At the PBE level, Ni$_{2}$CoMnB$_{2}$ (Fmm2, orthorhombic) shows a cell volume per atom of 8.9 Å³/atom.
At the SevenNet-l3i5 (machine-learned potential) level, PbZnGd (P6$_{3}$/mmc, hexagonal) (remark: doubtful: it relaxed to a cell whose proportions differ from the given one's by over 8%) shows a cell volume per atom of 25.1 Å³/atom.
According to optB86b-vdW, simple cubic tin (at 2 GPa) has a cell volume per atom of 27.7 Å³/atom. As measured, Sn (I41/amd) at ambient pressure has a volume of 27.05 Å³/atom (diffraction).
According to SevenNet-0 (machine-learned potential), indium metaphosphate (Cc, monoclinic) has a cell volume per atom of 13.9 Å³/atom. When it is measured, the volume is 13.12 Å³/atom (diffraction).
At the MACE-MPA-0 (machine-learned potential) level, niobium phosphide (I4$_{1}$md, tetragonal) shows a cell volume per atom of 15.5 Å³/atom.
According to PBE+D3, Si2GeO6 (C222) (+2.4% uniaxial strain along [100]) has a cell volume per atom of 14.9 Å³/atom.
At the rVV10 level, WSnSe2Te2 (P3m1) shows a cell volume per atom of 27.1 Å³/atom.
At the PET-MAD-S 1.6 (machine-learned potential) level, Cs2Pb2Cl3IBr2 (Pmm2) (-1% biaxial strain in the (001) plane) shows a cell volume per atom of 40.0 Å³/atom.
At the PBE level, Cd$_{2}$ZnSSe$_{2}$ (Imm2, orthorhombic) shows a cell volume per atom of 26.3 Å³/atom.
At the PBEsol level, Al$_{2}$SrSi$_{2}$ (P$\bar{3}$m1, trigonal) shows a cell volume per atom of 22.2 Å³/atom.
At the PBE+U level, Ca2NiReO6 (I4/m) shows a cell volume per atom of 11.8 Å³/atom.
At the CHGNet 0.3.0 (machine-learned potential) level, GaV$_{2}$N MAX phase (-1% uniaxial strain along [0001]) shows a cell volume per atom of 11.7 Å³/atom.